DFT results

DFT (LDA) predicts that TaTiSi2 (#65) has a formation energy of -0.45 eV atom⁻¹.

DFT-PBEsol predicts that ZnAl4HfN6 (#8) has a formation energy of -1.33 eV atom⁻¹.

DFT-PBE gives LaNiGa2 (#65) a formation energy of -0.63 eV atom⁻¹.

DFT-r2SCAN predicts that Sr2MgIn3Ag2 (I4mm) (remark: doubtful: it includes the strain energy of another functional's geometry) has a formation energy of -0.24 eV atom⁻¹.

SevenNet-0 (machine-learned potential) predicts that Hf3TaW2N6 (#174) has a formation energy of -0.93 eV atom⁻¹.

r2SCAN+D3(BJ) predicts that Pb2Si4C3Ge3 (#8) (remark: doubtful: it includes the strain energy of another functional's geometry) has a formation energy of 0.42 eV atom⁻¹.

revPBE+D3(BJ) gives AlIn2GaN4 (#8) (remark: doubtful: it includes the strain energy of another functional's geometry) a formation energy of -0.37 eV atom⁻¹.

optB88-vdW gives 9R-ZnS (#160) (remark: doubtful: it includes the strain energy of another functional's geometry) a formation energy of -0.92 eV atom⁻¹. In experiments on ZnS (F-43m), the formation enthalpy is -1.07 eV/atom (298 K, thermochemical tables).

DFT-PBE gives SnGe2Si5 (#38) a formation energy of 0.08 eV atom⁻¹.

DFT (LDA) predicts that ScAlGa6O12 (#1) (remark: doubtful: it includes the strain energy of another functional's geometry) has a formation energy of -2.46 eV atom⁻¹.

PET-MAD-S 1.6 (machine-learned potential) predicts that delta′-LiAl3 has a formation energy of -0.08 eV atom⁻¹.

DFT-PBEsol gives GaAlN2 (#156) a formation energy of -1.07 eV atom⁻¹.

PET-OMat-S (machine-learned potential) gives a nanosheet of orthorhombic GeSe (1-layer-thick film) (remark: doubtful: it includes the strain energy of another functional's geometry) a formation energy of -0.20 eV atom⁻¹.

PET-OMat-S (machine-learned potential) predicts that In3Sb2P (I-4m2) has a formation energy of -0.12 eV atom⁻¹.

DFT-PBEsol predicts that Ag2AlGaTe4 (#82) has a formation energy of -0.26 eV atom⁻¹.

DFT-PBEsol predicts that InGaB2Sb4 (#8) (remark: doubtful: it includes the strain energy of another functional's geometry) has a formation energy of 0.36 eV atom⁻¹.

DFT-PBEsol predicts that Cs5Sr2Sb3 (I4/mmm) has a formation energy of -0.75 eV atom⁻¹.

DFT-PBEsol gives W2TiSnS8 (#12) a formation energy of -0.73 eV atom⁻¹.

DFT (LDA) gives Al8C3Si2Ge (Cm) a formation energy of 0.16 eV atom⁻¹.

DFT-r2SCAN gives wurtzite BP a formation energy of -0.47 eV atom⁻¹. Experiment gives BP (cubic, F-43m) a formation enthalpy of -115.5 kJ/mol (298 K).

DFT-PBE gives SrCaHf2O6 (I-42m) a formation energy of -3.38 eV atom⁻¹.

DFT-r2SCAN gives CeIr3 (R-3m) a formation energy of -0.67 eV atom⁻¹.

DFT-r2SCAN gives YScTa2O8 (P2) a formation energy of -3.54 eV atom⁻¹.

DFT-r2SCAN predicts that WTiO4 (#119) (remark: doubtful: it includes the strain energy of another functional's geometry) has a formation energy of -2.56 eV atom⁻¹.

LAK gives Ge3Si3N8 (C2) (remark: doubtful: it includes the strain energy of another functional's geometry) a formation energy of -0.61 eV atom⁻¹.

DFT-PBE gives YNi2B2C (#139) (remark: doubtful: it includes the strain energy of another functional's geometry) a formation energy of -0.53 eV atom⁻¹.

rVV10 gives TeSe (#5) a formation energy of -0.02 eV atom⁻¹.

DFT (LDA) gives TaMo2SnS8 (#187) a formation energy of -0.84 eV atom⁻¹.

rev-vdW-DF2 predicts that a sheet of ZrTaS2Se2 (Pm) (1 layer) has a formation energy of -1.15 eV atom⁻¹.

DFT-PBE predicts that CsTlPb2Br6 (#31) has a formation energy of -1.21 eV atom⁻¹.

DFT-PBE gives β-AlGaO3 (remark: doubtful: it includes the strain energy of another functional's geometry) a formation energy of -2.35 eV atom⁻¹.

DFT (LDA) predicts that CoNi2Si6 (P-3m1) (remark: doubtful: it includes the strain energy of another functional's geometry) has a formation energy of -0.45 eV atom⁻¹.